compound	space group	expt.	theory	remark	result
V$_2$MoTe$_6$	P-6m2	-	TASK	-	maximum site-projected spin moment 1.457 μ_B
C$_3$H$_5$P$_3$O$_8$	Cmc2$_1$	-	rVV10	-	harmonic average of the effective mass of holes over crystal directions 2.600 mₑ
Cs$_2$CoSeSF	Cm	-	GGA-PBEsol	doubtful: it relaxed to a cell whose proportions differ from the given one's by over 8%	m$_e$* 0.80 mₑ
B2 TiAu	-	TiAu (Pmma): ordered moment = 0.15 μB (for Ti, at 2 K, by neutron diffraction, on a polycrystal)	LDA (VWN)	-	near-Fermi-level density of states (DOS, window half-width ≈ 0.2 eV) 1.784 states/eV per atom; average Fermi velocity 2.537 10⁵ m/s; spin polarisation in the vicinity of the Fermi level 8.51 %; maximum site-projected spin moment 0.187 μ_B
IrAsTe	Pmn2$_1$	-	RPA@r²SCAN	-	formation enthalpy -0.48 eV per atom
Ba$_3$Sc$_2$Cr$_2$As$_2$O$_5$	I4/mmm	-	GGA-PBEsol	-	formation enthalpy -2.30 eV per atom
CaFeCoC$_2$	I-4m2	-	HSE06	-	lowest optical phonon frequency at Γ (imaginary shown as negative) 128.0 cm⁻¹
Ba$_2$Na$_2$Te$_2$Se	C2/m	-	PET-OMat-S (machine-learned potential)	-	average volume per atom 38.8 Å³ per atom